First-principles data

With DFT-r2SCAN, we obtain for SrSnOSe2 [P212121] a formation energy of -1.58 eV/atom.

Calculations on Ba2HfS4 [Pbam] with DFT (LDA) (remark: doubtful: it includes the strain energy of another functional's geometry) yield a formation energy of -2.13 eV/atom.

With SOGGA11, we obtain for HfNb2Si3Ge3 [C2] a formation energy of -0.45 eV/atom.

With DFT-r2SCAN, we obtain for SrPd2Sn2 [P4/nmm] a formation energy of -0.75 eV/atom.

Experiment gives GeBi2Te4 (R-3m) a formation enthalpy of -0.2218 eV/atom (powder, 298 K, EMF of concentration cells). With DFT-r2SCAN, we obtain for GeBi2Te4 [I-4m2] a formation energy of -0.06 eV/atom.

Calculations on Mo3Se4Te2 [P-6m2] with rev-vdW-DF2 yield a formation energy of -0.51 eV/atom.

With DFT-r2SCAN, we obtain for Mg4Pd3Au [R-3m] a formation energy of -0.69 eV/atom.

With DFT-HSE06, we obtain for Ta4W [I4/m] a formation energy of -0.06 eV/atom.

With SCAN+rVV10, we obtain for SiTe3 [P4/mmm] a formation energy of 0.26 eV/atom.

Calculations on WNi7 [I4/mmm] with DFT-r2SCAN yield a formation energy of 0.02 eV/atom.

Calculations on MnPt5Zn4 [P4/mmm] with DFT-PBEsol yield a formation energy of -0.51 eV/atom.

With DFT-HSE06, we obtain for In7PBi4Sb2 [R3m] a formation energy of -0.11 eV/atom.

With DFT-PBEsol, we obtain for Fr3CuAg2Bi2 [P-1] (P-1 configuration, 33% heteroatomic pairs) a formation energy of -0.13 eV/atom.

With LAK, we obtain for Mg3Y3RhAgCu [P-6] (remark: doubtful: it includes the strain energy of another functional's geometry) a formation energy of -0.37 eV/atom.

Calculations on nickel germanate (Ni2GeO4) [Fd-3m] with DFT-HSE06 yield a formation energy of -1.65 eV/atom.

Calculations on Hf2TiVO8 [Pmmn] with DFT-PBEsol yield a formation energy of -3.16 eV/atom.